Calculated properties

Calculations on dicobalt silicide (Fm$\bar{3}$m) with DFT-HSE06 (remark: doubtful) yield a volume of 11.8 A^3/atom. When Co2Si (Pnma) is measured, the volume is 10.89 Å³/atom (diffraction).
Calculations on La2Ag3Zn (Cm) with DFT-PBEsol yield an intrinsic resistivity at 300 K of 49.8 μΩ·cm.
With PET-OMAD-S (machine-learned potential), we obtain for AgIn$_2$Ga (Cm) a min. optical phonon freq. at Γ (imag. as negative) of 43.76 cm^-1.
Calculations on Ti$_4$RuCu$_3$ (P4mm) with LAK (remark: doubtful: it includes the strain energy of another functional's geometry) yield a formation energy from the elements of -0.13 eV per atom.
With DFT-r2SCAN, we obtain for Tl$_2$HgSiSe$_4$ (I$\bar{4}$2m) a density ρ of 6.165 g/cc, a mean NN distance of 2.558 Å, an a-axis lattice constant of 5.786 Å, a lattice constant c of 15.34 Å and a ⟨d$_{NN}$⟩ (Tl site, 4-fold coordination) of 3.175 Å. Measurements on Tl2HgSiSe4 (I-42m) find a density of 7.39 g/cm³ (tetragonal, X-ray density) and a = 8.003, c = 6.688 Å (tetragonal).
Calculations on Ba$_3$S$_2$Te (P$\bar{3}$m1) (at the lattice parameters of Pb$_3$S$_2$Te) with DFT-r2SCAN (remark: without LO-TO splitting) yield a highest Γ-point phonon frequency of 273 cm^-1.
Calculations on Pt$_2$SiGe$_2$ (Cm) with DFT-HSE06 yield a volume of 18.3 A^3/atom.
Calculations on calcium metaborate (Cccm) with N12 (remark: doubtful) yield a hole conductivity effective mass (directional harmonic mean) of 1.459 m_0.
With DSH, we obtain for ScZn$_3$GaO$_6$ (R3m) a computed band-gap energy of 4.74 eV.
With PET-OMat-S (machine-learned potential), we obtain for TaNb$_2$TiC$_4$ (P3m1) a volume of 12.9 A^3/atom.
With DFT (LDA), we obtain for ScPd$_4$ZnGa$_2$ (P4/mmm) a density of states within about 0.2 eV of the Fermi energy of 0.505 states/eV per atom.
Calculations on Cs$_3$K$_2$AgSb$_2$ (R$\bar{3}$m) ((0001) plane strained biaxially by -4.5%, remaining dimensions unchanged) with PET-OMAD-S (machine-learned potential) yield an E$_{strained}$ − E$_{unstrained}$ of 22.43 meV atom⁻¹ and an average of the two in-plane principal stresses (tension taken as positive) of -2.253 GPa.
Calculations on CdGe$_2$O$_5$ (C2/c) with DFT-r2SCAN (remark: doubtful) yield a hole conductivity effective mass (directional harmonic mean) of 3.156 m_0.
With DFT (LDA), we obtain for Hg$_3$ZnSTe$_3$ (Amm2) a formation energy from the elements of -0.20 eV per atom.
With DFT-HSE06, we obtain for Ag2CdSnSe4 (I-42m) (+3% biaxial strain in the (110) plane) a volume of 29.2 A^3/atom.
With DFT (LDA), we obtain for Y5Zn (P4/mmm) a density of states within about 0.2 eV of the Fermi energy of 1.223 states/eV per atom.
Calculations on BaMg$_5$P$_4$ (P$\bar{3}$m1) with SevenNet-0+D3(BJ) (machine-learned potential) yield a volume of 21.5 A^3/atom.
With SCAN0, we obtain for lithium metazirconate (Cmmm) a computed band-gap energy of 6.31 eV. Experiment gives Li2ZrO3 (C2/c) a smallest direct gap of 5.5 eV (powder, UV-vis diffuse reflectance).
With SevenNet-0 (machine-learned potential), we obtain for Mg$_2$BiSbO$_6$ (R$\bar{3}$) a min. optical phonon freq. at Γ (imag. as negative) of 102.5 cm^-1.
With WC, we obtain for BaNiCuSi (P6$_3$mc) a density of states within about 0.2 eV of the Fermi energy of 0.551 states/eV per atom.
Calculations on AgNCO (Cmcm) (under biaxial strain of +2% in the (100) plane) with Hartree-Fock yield a computed band-gap energy of 10.83 eV. In the lab, unstrained AgNCO (Cmcm) shows an optical gap of 4.0 eV (optical).
Calculations on Sr$_2$CdAsSb (Cmc2$_1$) (under biaxial strain of +1.5% in the (010) plane) with DFT-r2SCAN yield a computed band-gap energy of 0.70 eV.
Calculations on chalcopyrite magnesium silicon arsenide (under biaxial strain of -0.8% in the (100) plane) with PET-OMAD-S+D3(BJ) (machine-learned potential) yield an E$_{strained}$ − E$_{unstrained}$ of 0.662 meV atom⁻¹ and an average of the two in-plane principal stresses (tension taken as positive) of -0.627 GPa.
Calculations on InGaAl2Sb4 (P-4m2) with PBEsol+D3 yield a formation energy from the elements of -0.09 eV per atom.
With AFQMC, we obtain for Te$_2$AsPI$_2$ (Pm) a cohesive energy E$_c$ of 2.365 eV per atom.
Calculations on KNN (Pm) with DFT-r2SCAN yield a formation energy from the elements of -2.75 eV per atom.
Calculations on GeSi$_5$ (I$\bar{4}$m2) (-2.4% axial strain in the [001] direction) with rev-vdW-DF2 yield a computed direct gap E$_g$,dir of 0.298 eV.
With DFT-PBEsol, we obtain for HfPtPdAu (I$\bar{4}$m2) (at the lattice parameters of HfPtPdCu) (remark: without LO-TO splitting) a highest Γ-point phonon frequency of 201 cm^-1.
With DFT-r2SCAN, we obtain for GaAl$_3$BP$_5$ (R3m) (under biaxial strain of -2% in the (0001) plane) a min. optical phonon freq. at Γ (imag. as negative) of 69.70 cm^-1, a mean electronic dielectric constant ε$_∞$ of 8.341 and a long-wavelength index of refraction (isotropic average) of 2.888.
Calculations on Ta2ZrSi3C6 (P3m1) with DFT-PBEsol (remark: without LO-TO splitting) yield a highest Γ-point phonon frequency of 758 cm^-1.
With DFT-HSE06, we obtain for Ir$_4$CuAl$_3$ (P4/mmm) (remark: doubtful: it includes the strain energy of another functional's geometry) a formation energy from the elements of -0.86 eV per atom.
With PET-OMAD-S (machine-learned potential), we obtain for In$_7$N$_3$As$_3$Sb (Imm2) a min. optical phonon freq. at Γ (imag. as negative) of 28.62 cm^-1.